Calculated properties

ZrPt6Pd2 [Imm2, #44] by r²SCAN+SOC (remark: doubtful: it includes the strain energy of another functional's geometry) => ΔE_f -0.51 eV atom⁻¹
Ga2CoRh4Mg [P4/mmm, #123], shear strain of +3.6% between the [001] and [110] directions by DFT-LDA => total magnetic moment per atom 0.38 μB/atom
In2Hf2C [R-3m, #166] by r²SCAN+SOC => mean density of states in a window of roughly ±0.2 eV centred on E_F 0.331 states/eV per atom
C20H16Br4InS8Se8 [P-1, #2], at 1 GPa by r²SCAN+D3(BJ) => lattice parameter a 6.492 angstrom, cell parameter along the b axis 7.938 angstrom, unit-cell edge length c 33.19 angstrom, ρ 3.075 g/cm³, avg. NN distance r_NN 1.472 angstrom, minimum distance from In to its nearest neighbors 2.495 angstrom [experimental value: C20H16Br4InS8Se8 (P-1): a = 6.726, b = 8.362, c = 33.554 Å (293.1 K, X-ray diffraction, on the paper's own axes)]
AlB2-type TaB2 [P6/mmm] by MS2 => mean density of states in a window of roughly ±0.2 eV centred on E_F 0.326 states/eV per atom, average electron speed at the Fermi level 9.062 10⁵ m/s
ZnPdNiLa2 [Imm2, #44] by r2SCAN meta-GGA => longest Pd–X distance (X = first-shell neighbor) 3.117 angstrom
Fe2LaGe [P63/mmc, #194] by optPBE-vdW => volume 19.3 A^3/atom
CuO [P42/mmc] by DFT-LDA => mean density of states in a window of roughly ±0.2 eV centred on E_F 0.549 states/eV per atom, average electron speed at the Fermi level 3.041 10⁵ m/s
Sn2NbSe6 [C2/m, #12], at 1 GPa by r²SCAN+D3(BJ) => lattice parameter a 13.66 angstrom, cell parameter along the b axis 3.683 angstrom, unit-cell edge length c 9.009 angstrom, ρ 6.034 g/cm³, avg. NN distance r_NN 2.633 angstrom, minimum distance from Nb to its nearest neighbors 2.590 angstrom
ZrFe2SrO6 [P4/mmm, #123] by WC => total magnetic moment per atom 0.46 μB/atom
Cr2MnSiSe6 [R3, #146], -2% biaxial strain parallel to (0001) by PBEsol+DMFT => largest local d moment surviving at long times in the paramagnet 4.338 μ_B, maximum equal-time d-shell moment 4.397 μ_B
lithium gallate (LiGaO2) [R-3m, #166] by HSE06 hybrid DFT => calculated E_g 4.39 eV [experimental value: LiGaO2 (orthorhombic, Pna21): band gap 5.6 eV]